How well do first-principles methods describe face-centered cubic Yb?

Lattice constant a: expt.: 5.481 Å; 5.48 Å (ccp, 298 K); 5.485 Å (α, cF4, 298 K); 5.483 Å (α, fcc) | calculated: r²SCAN 5.373 Å
Density: expt.: 6.96 g/cm³ (293 K); 6.972 g/cm³ (fcc, 298 K) | calculated: r²SCAN 7.41 g/cm³
Volume: expt.: 41.28 Å³/atom (diffraction) | calculated: r²SCAN 38.78 Å³/atom; PET-OMat-S (machine-learned potential) 29.66 Å³/atom
Band gap: expt.: 0 eV (a metal, no gap) | calculated: RPBE 0.00 eV; GGA-PBEsol 0.00 eV